| crystal | space group | case | functional | result | expt. |
|---|---|---|---|---|---|
| orthorhombic GeSe | - | - | HSE06 | theoretical least direct gap 1.38 eV | smallest direct gap = 1.21 eV (orthorhombic layered, 300 K, photoreflectance) |
| cubic Ag4BrCl3 | Pm-3m, no. 221 | - | HSE06 | theoretical least direct gap 4.29 eV; density 5.64 g/cm³; energy above competing phases 27 meV/atom | - |
| triclinic CaH4O8P2 | P-1, no. 2 | - | PBE0 | theoretical least direct gap 8.56 eV; density 2.51 g/cm³ | density = 2.546 g/cm³ (anhydrous) |
| trigonal Al2Mg2Se5 | P-3m1, no. 164 | - | rev-vdW-DF2 | theoretical least direct gap 1.12 eV | - |
| rhombohedral GaLaO3 | R-3c, no. 167 | - | HSE06 | theoretical least direct gap 5.60 eV | GaLaO3 (orthorhombic perovskite, Pnma): band gap = 4.4 eV |
| monoclinic AgO3P | P21/c, no. 14 | without spin polarization | r²SCAN+rVV10 | theoretical least direct gap 2.54 eV | - |
| monoclinic AlBr6CuHg | C2, no. 5 | - | r²SCAN+D4 | theoretical least direct gap 1.23 eV | - |
| tetragonal Cl2Cs2S2Zr | I4/mmm, no. 139 | - | HSE06 | theoretical least direct gap 1.79 eV | - |